{"compound": "AsGa", "system": "point defect As_Ga[0], Ga-rich environment, 32 atoms per supercell", "method": "PBEsol", "formation enthalpy [eV]": 2.71}
{"compound": "ClCsITl", "space_group": "P4mm", "system": "(110) facet, 6.8 Å thick layer", "method": "LDA", "E_vac − E_CBM [eV]": 1.96}
{"compound": "monoclinic GeAs", "space_group": "C2/m", "system": "sheet, 2 layers", "method": "rev-vdW-DF2", "IP [eV]": 4.98}
{"compound": "AlGaIn2O6", "space_group": "R3", "system": "point defect Li_i[0], 40-site supercell, all Δμ = 0 relative to the elemental phases", "method": "SCAN", "remark": "doubtful: it includes the strain energy of another functional's geometry", "formation enthalpy [eV]": 0.41}
{"compound": "Al2GaN3", "space_group": "P-3m1", "system": "(11-20) facet, 8.7 Å thick layer", "method": "PBEsol", "γ_surf [J m⁻²]": 2.80}
{"compound": "Mn6Ni16P7", "space_group": "Fm-3m", "method": "PBEsol", "N(E) within ~0.4 eV of EF [states/eV per atom]": 0.514, "electron spin polarization in an energy window around EF [%]": -13.35, "highest spin magnetic moment among all atomic sites [Bohr magnetons]": 3.444}
{"compound": "CuPt-ordered AsGa2P", "space_group": "R3m", "system": "(11-20) facet, 5.9 Å thick layer", "method": "LDA", "E_vac − E_CBM [eV]": 5.05}
{"compound": "MgZn2S3", "space_group": "P3m1", "system": "neutral Mg vacancy, 24-atom cell", "method": "PBE0", "remark": "doubtful: the moment doesn't fit the electron count, so bands are partly filled on this k-mesh", "calculated maximum gap around the Fermi energy [eV]": 2.885, "calculated energy gap between occupied and unoccupied states [eV]": 0.000, "net spin magnetic moment per cell [Bohr magnetons]": 1, "highest spin magnetic moment among all atomic sites [Bohr magnetons]": 0.258}
{"compound": "Ruddlesden-Popper Ba2O4Pb", "method": "SevenNet-l3i5+D3(BJ) (machine-learned potential)", "atomic volume [Å³ per atom]": 18.1, "experiment": "volume = 17.44 Å³/atom (diffraction)"}
{"compound": "PdPtSi2", "space_group": "P2_1/m", "system": "point defect Cd_Pd, ε_biaxial = -3%, strain plane (010) in the ordered-cell basis, doping level 1/8", "method": "r2SCAN", "N(E) within ~0.4 eV of EF [states/eV per atom]": 0.239}
{"compound": "Ga2TeSe", "space_group": "Cm", "system": "sheet, 1 layer", "method": "PET-OMAD-S (machine-learned potential)", "remark": "doubtful: it includes the strain energy of another functional's geometry", "ΔEf [eV/atom]": -0.41}
{"compound": "GaN2Sc", "space_group": "P3m1", "system": "(11-20) facet, 5.1 Å thick layer", "method": "PBE", "γ_surf [J m⁻²]": 1.41}
{"compound": "GeMoSi5W2", "space_group": "Cm", "system": "(010) facet, 4.6 Å thick layer", "method": "r2SCAN", "N(E) within ~0.2 eV of EF [states/eV per atom]": 0.472}
{"compound": "Ni2SiO4", "space_group": "Fd-3m", "method": "PBE+U", "remark": "doubtful", "highest spin magnetic moment among all atomic sites [Bohr magnetons]": 1.790, "experiment": "Ni2SiO4 (Pnma): ordered moment = 2.03 μB (for Ni, 2 K, neutron powder diffraction)"}
{"compound": "Sn3SiC4", "space_group": "P-43m", "method": "PBE", "ΔEf [eV/atom]": 0.56}
{"compound": "C2GaV", "space_group": "R3m", "system": "(11-20) facet, 6.5 Å thick layer", "method": "LDA", "remark": "doubtful: it includes the strain energy of another functional's geometry", "γ_surf [J m⁻²]": 2.17}